Calculated properties

We ran HSE on InAlPBi (P3m1, #156) (on the lattice of InAlPSb) and found that its calculated energy band gap is 0.0 eV.
When FeNi₄Zn₂Sn (P4/mmm, #123) is calculated with PBEsol+DMFT (remark: not the ground state), the largest lasting magnetic moment of any d shell in the paramagnetic regime is 2.480 μ_B and the largest instantaneous d-shell moment m_inst is 2.677 μ_B.
When Sb₂S₂Te (I4/mmm, #139) is calculated with r²SCAN, the density of states within about 0.2 eV of the Fermi energy is 0.292 states/eV per atom.
We ran HSE on Hf₄Ni₃Au (Pm, #6) and found that its density of states within about 0.2 eV of the Fermi energy is 0.434 states/eV per atom.
When In₂Al₂NP₃ (P3m1, #156) is calculated with r²SCAN, the calculated density is 3.983 g/cm3, the mean NN distance is 2.325 Å, the cell length a is 3.835 Å and the c-axis length is 12.78 Å.
When bcc elemental tantalum (+1% biaxial strain in the (111) plane) is calculated with DFT-LDA, the average volume per atom is 17 Å^3/atom. In experiments on unstrained Ta (Im-3m), the volume is 18.06 Å³/atom (diffraction).
We ran SCAN+rVV10 on MgTaPtAu (P4mm, #99) and found that its density of states within about 0.2 eV of the Fermi energy is 0.467 states/eV per atom and its average electron speed at the Fermi level is 6.024 10⁵ m/s.
When CaLaIrZn (Amm2, #38) is calculated with HSEsol+SOC, the average volume per atom is 24 Å^3/atom.
We ran SCAN on Mn₂AlInN (P4/mmm, #123) (remark: doubtful) and found that its average volume per atom is 14 Å^3/atom.
We ran PET-OMat-S (machine-learned potential) on Ti₃RuRh₂ (P4/mmm, #123) and found that its elastic stiffness c44 is 60.61 GPa and its νH is 0.406.
We ran r²SCAN on InGa₃Sb₂As₂ (P3m1, #156) (+3.6% uniaxial strain along [1-100]) and found that its cell length a is 4.339 Å, its c-axis length is 13.98 Å, its calculated density is 5.354 g/cm3, its mean NN distance is 2.578 Å, its shortest center-to-vertex distance in the Sb coordination polyhedron is 2.629 Å and its longest Sb bond length in the first coordination shell is 2.748 Å.
We ran PET-OMat-S (machine-learned potential) on Hf₃Co₃GeSi₂ (P6̄, #174) and found that its elastic stiffness c44 is 121.1 GPa, its νH is 0.285, its vL (polycrystal) is 5.239 km/s, its shear sound speed (polycrystalline) is 2.874 km/s and its Debye temperature from elastic constants is 389.4 K.